Computed values

When a neutral vacancy on the tellurium sublattice in Ag3Hg2In3Te8 in #81 (Te-rich conditions) is calculated with r2SCAN+rVV10, the defect formation energy is 1.6 eV. We ran DFT-r2SCAN on a single chlorine impurity atom in Hf4Zr3N8 in #12 and found that its heat of solution of Cl on N's site is 1.09 eV, its heat of solution of Cl on N's site at saturation is 3.55 eV and its change of volume by one atom of Cl on N's site is 9.0 Å³. Measurements on Ti3Al (P63/mmc) find a shear modulus of 59 GPa and a Young's modulus of 145 GPa (α2). When α2-trititanium aluminide is calculated with DFT-r2SCAN, the shear modulus is 65 GPa and the Young's modulus is 166 GPa. When La3Ni3Si in #12 is calculated with DFT-r2SCAN, the density is 6.70 g/cm³, the energy above competing phases is 44 meV/atom, the cohesive energy is 4.79 eV/atom and the states at Fermi level is 0.79 per eV per atom. When Er4SiSe3 in #139 is calculated with r2SCAN+rVV10, the energy of formation is -1.8 eV/atom. When NaCa3Pd8 in R3m is calculated with DFT-r2SCAN, the volume is 19 Å³/atom. We ran DFT-r2SCAN on potassium stannate in #62 and found that its depth of the self-trapped hole's level is 1.88 eV and its hole self-trapping energy is 0.82 eV. We ran DFT (LDA) on MgZrN2 in I41/amd and found that its bulk modulus is 209 GPa. When MnGa2 in P4/mmm is calculated with DFT-r2SCAN, the volume is 16 Å³/atom. When SrZnBi2 in #139 is calculated with DFT-PBEsol, the energy of formation is -0.5 eV/atom. When interstitial O in Ti2C in Fd-3m is calculated with DFT-r2SCAN, the binding energy of one added O atom is 6.23 eV, the volume that one added O atom takes up is -1.6 Å³ and the change of the cell's net moment with one O atom added is 0.00 μB. We ran DFT-r2SCAN on Ba15CdTi24O64 in #8 and found that its density is 4.83 g/cm³, its energy above competing phases is 79 meV/atom and its cohesive energy is 6.40 eV/atom. We ran DFT-r2SCAN on Ca2Cu3AlGe4 in #115 and found that its net moment is 0.0 μB/atom. As measured, WS2 (R3m) has an ionisation energy of 5.74 eV (film, 1 layer). When the (0001) 2H-tungsten disulfide surface is calculated with r2SCAN+D4, the ionization energy is 5.5 eV. We ran r2SCAN+rVV10 on CrUSe4 in #10 and found that its computed band gap is 0.7 eV. We ran DFT-r2SCAN on CsGdCdS3 in #63 and found that its density is 4.68 g/cm³, its energy above competing phases is 6 meV/atom and its cohesive energy is 4.11 eV/atom. We ran DFT-r2SCAN on Mo3Se4 in #148 and found that its energy of formation is -0.6 eV/atom. When hexaindium heptasulfide in #11 is calculated with DFT-r2SCAN, the density is 4.98 g/cm³, the energy above competing phases is 23 meV/atom and the cohesive energy is 3.40 eV/atom. When the (111) famatinite Cu3SbS4 surface in #121 is calculated with RPBE, the surface energy is 0.1 J/m2. We ran r2SCAN+rVV10 on NbPd2Te3 in #11 and found that its volume is 25 Å³/atom. When oxygen-site nitrogen in ZnIn2SnO6 in #146 is calculated with r2SCAN, against HSE06's band edges, the defect's donor level, below the conduction-band bottom is 1.50 eV, the defect's deepest level, from the nearer band edge is 1.47 eV and the dopant acceptor level above the valence-band top is 2.20 eV. When the (100) Mg2Rh3Si surface in #65 is calculated with DFT-r2SCAN, the surface energy is 1.8 J/m2. When the (001) surface of Sr23Hf4RuO32 in Cmmm is calculated with DFT-r2SCAN, the surface energy is 0.7 J/m2. When the (011) Ca3AlN3 surface in #14 is calculated with DFT-r2SCAN, the surface energy is 1.2 J/m2.